[DFT (LDA)] 4H-SnS2 (space group P63mc), sheet, 3 layers: ionisation energy = 6.82 eV; vs experiment: SnS2 (P-3m1): ionisation energy 6.54 eV
[HSE06@PBE] ordered Na0.5Li0.5SbSe2 (0 1 0) (space group Cm, #8), 14.3 Å thick film: ionisation energy = 4.93 eV
[DFT-PBE] Ce2ZrO6 (space group P-3m1), (10-10) surface, 6.6 Å film: ionisation energy = 5.67 eV
[PBE+D4] ordered In0.8Ga0.2As (11-20) (space group R3m, #160), 8.5 Å thick film: ionisation energy = 4.80 eV
[RPBE+D3] ordered BiSbSe1.5Te1.5 (space group Cm, #8), free-standing 2D crystal, thickness of 2 layers (remark: doubtful): ionisation energy = 5.27 eV
[hybrid DFT (HSE06)] ordered CdS0.5Se0.5 (11-20) (space group R3m, #160), 6.4 Å thick film: ionisation energy = 6.36 eV
[PW91] Zn2SeTe (space group R3m), (11-20) surface, 8.3 Å film: ionisation energy = 5.43 eV
[SCAN] ordered In0.5Ga0.5N, slab cut parallel to the (11-20) plane, roughly 8 angstroms thick, using the ordered phase's crystallographic axes: ionisation energy = 5.63 eV
[HSEsol] wurtzite BP (10-10), 16.6 Å thick film: ionisation energy = 5.36 eV
[HSE06@PBE] ordered InSe0.5S0.5 (space group R3m, #160), free-standing 2D crystal, thickness of 2 layers (remark: doubtful): ionisation energy = 6.48 eV
[DFT (r2SCAN)] SnSeS, slab cut parallel to the (110) plane, ~8 Å thick ({100} of the parent cubic lattice): ionisation energy = 6.02 eV
[HSE06@PBE] 3R-WS2 (space group R3m), sheet, 1 layer: ionisation energy = 5.88 eV; vs experiment: WS2 (R3m): ionisation energy 5.74 eV (film, 1 layer)
[hybrid DFT (HSE06)] InGaS2, neutral Ga vacancy in a sheet, 36-atom cell (remark: doubtful): ionisation energy = 6.46 eV
[PBE+D3(BJ)] 1T-PtSe2 (space group P-3m1), sheet, 1 layer: ionisation energy = 5.65 eV
[HSEsol] Al2InP3 (11-20) (space group P3m1, #156), 7.9 Å thick film: ionisation energy = 6.09 eV
[DFT-PBE] ordered Ge0.5Sn0.5O2 (0 0 1) (space group P21/c, #14), 5.1 Å thick film: ionisation energy = 7.37 eV
[DFT (LDA)] ordered Si0.5Ge0.5 (11-20) (space group R-3m, #166), H-passivated thin film, t = 7.9 Å: ionisation energy = 4.68 eV
[DFT-PBE] ordered TiSn0.5Ge0.5O4 (0 1 0) (space group Immm, #71), 9.8 Å thick film: ionisation energy = 7.44 eV
[DFT-PBEsol] CdTe, slab cut parallel to the (10-10) plane, approx. thickness 12 Å, Se instead of the outermost Te: ionisation energy = 5.64 eV
[DFT (LDA)] In2TeS, sheet (remark: doubtful): ionisation energy = 5.87 eV
[RPBE+D3] Sb2Se3 (space group Pnma), sheet, 1 layer: ionisation energy = 4.87 eV; vs experiment: Sb2Se3 (orthorhombic, Pbnm setting, Pnma): ionisation energy 5.13 eV ((100) face, XPS valence band edge and secondary electron cut-off)
[WC] Al2GaP3 (1 0 0) (space group Imm2, #44), 3.9 Å thick film: ionisation energy = 5.91 eV
[r²SCAN+rVV10] WSSe (space group Cm, #8), free-standing 2D crystal, 1 monolayer (remark: doubtful): ionisation energy = 5.99 eV
[DFT-PBEsol] fluorite CdF2 (1 1 0) (space group Fm-3m, #225), 9.7 Å thick film: ionisation energy = 7.36 eV; vs experiment: CdF2 (Fm-3m): ionisation energy 11.7 eV (photoemission threshold, UPS)
[PBE+D3(BJ)] Hg2SiO4 (space group Fddd), sheet, 1 layer: ionisation energy = 6.65 eV
[DFT-PBE] MnCdSe2 (11-20) (space group R3m, #160), 8.6 Å thick film: ionisation energy = 4.87 eV
[SCAN] B6P (0001) (space group R-3m, #166), 7.9 Å thick film: ionisation energy = 5.71 eV
[vdW-DF-cx] NaCl (0 0 1), 11.2 Å thick film: ionisation energy = 6.45 eV; vs experiment: NaCl (Fm-3m): ionisation energy 8.54 eV (photoelectric threshold)
[rev-vdW-DF2] Al5PAs4 (space group R3m), (11-20) surface, 4.0 Å film: ionisation energy = 5.85 eV
[DFT (LDA)] GaInO3 (0001) (space group R-3, #148), 18.8 Å thick film: ionisation energy = 6.66 eV
[PBE0] Ga3Al2As4Sb (space group Imm2), (010) surface, 8.3 Å film: ionisation energy = 5.58 eV
[DFT (LDA)] GeSSe, free-standing 2D crystal (remark: doubtful): ionisation energy = 6.24 eV